First-principles data

LiAu2P2 in I4/mmm by GGA-PBE -> density of states within about 0.2 eV of the Fermi level 0.225 states/eV per atom
orthorhombic ordered Si0.5Ge0.5 in Imm2, biaxial ε_∥ = -1%, (001) plane by SevenNet-0 (machine-learned potential) (remark: without LO-TO splitting) -> highest zone-center phonon 392 cm-1 [expt.: Si0.5Ge0.5 (diamond-type random alloy, Fd-3m): highest zone-centre phonon = 490 cm⁻¹ (film, 300 K, Raman scattering)]
beta-Sn3N4, biaxial ε_∥ = +1%, (11-20) plane by PET-OMat-S+D3(BJ) (machine-learned potential) -> volume 16.9 Å³/atom
trigonal TiS2 in P-3m1, under biaxial strain of +3% in the (0001) plane, other dimensions fixed by r²SCAN+rVV10 -> energy relative to the unstrained cell 17.96 meV/atom, mean in-plane stress, positive in tension 5.028 GPa
hexagonal WTiS2Te2 in P-6m2 by PBE+D3(BJ) -> computed band gap 0.00 eV
monoclinic Pb6SSe3Te2 in Pm by mBJ -> computed smallest direct gap 0.940 eV
hexagonal BiP in P-6m2 by MACE-MPA-0 (machine-learned potential) -> energy relative to the R3m structure 137.7 meV/atom
hexagonal La2Ge in P63/mmc by GGA-PBE (remark: without LO-TO splitting) -> highest zone-center phonon 148 cm-1
hexagonal NaMgP in P63mc, biaxial ε_∥ = +0.75%, (0001) plane by HSE06@PBE -> computed smallest direct gap 1.692 eV
Nb7Fe6 mu phase by r²SCAN (remark: doubtful: it includes the strain energy of another functional's geometry) -> formation energy 0.07 eV/atom
InAlN2 in P3m1, +3% uniaxial strain along [0001], other dimensions held by MACE-MPA-0 (machine-learned potential) -> energy relative to the unstrained cell 10.39 meV/atom, uniaxial stress, positive in tension 8.402 GPa
orthorhombic MnRu2NiAl4 in Cmmm by GGA-PBEsol -> formation energy -0.55 eV/atom
cubic NaIn in Pm-3m by GGA-PBE -> density 4.234 g/cm³, mean distance to the nearest neighbour 3.274 Å, lattice constant a 3.781 Å, shortest distance from In to another atom 3.274 Å [expt.: NaIn (B32, Fd-3m): density = 4.7 g/cm³]
monoclinic Se3Cl2 in P21/c, +1.2% axial strain in the [100] direction by PBEsol+D3(BJ) -> electron effective mass 0.85 m_e
RuCo2NiSi8 in Cm, +2.25% shear strain between [001] and [010] by r²SCAN -> mean distance to the nearest neighbour 2.307 Å, shortest distance from Ru to its first shell of neighbours 2.398 Å, longest distance from Ru to its first shell of neighbours 2.432 Å
orthorhombic Ti4V3MoN4 in Pmm2, biaxial ε_∥ = +1.5%, (010) plane by GGA-PBEsol -> density of states within about 0.4 eV of the Fermi level 0.722 states/eV per atom, energy relative to the unstrained cell 7.695 meV/atom, mean in-plane stress, positive in tension 6.783 GPa
tetragonal MgIn2Te4 in I-4, lattice parameters set to CdIn2Te4 values by GGA-PBEsol -> lowest optical phonon at the zone centre (negative if imaginary) 47.49 cm⁻¹
Hf4TaC5 in I4/mmm by DFT-LDA -> formation energy -0.98 eV/atom
trigonal GaAl5N6 in P3m1 by DFT-LDA -> computed smallest direct gap 3.488 eV
rhombohedral ZnGeN2 in R3m, pressurized to 6 GPa by GGA-PBEsol -> lattice constant a 3.151 Å, lattice constant c 15.59 Å, density 6.170 g/cm³, mean distance to the nearest neighbour 1.864 Å, shortest distance from Zn to its first shell of neighbours 1.935 Å, longest distance from Zn to its first shell of neighbours 2.041 Å
monoclinic ordered Mg0.375Cd0.375Zn0.25S in C2/m, pressurized to 3 GPa by HSE06@PBE -> computed band gap 1.72 eV
Cs in Im-3m by r²SCAN -> volume 122.5 Å³/atom [expt.: volume = 110.45 Å³/atom (5 K, diffraction)]
orthorhombic Mg6SnP in Amm2 by GGA-PBEsol (remark: doubtful) -> density of states within about 0.2 eV of the Fermi level 0.362 states/eV per atom
KMgNiO6I in P312 by GGA-PBEsol -> largest spin moment on one atom 1.514 μB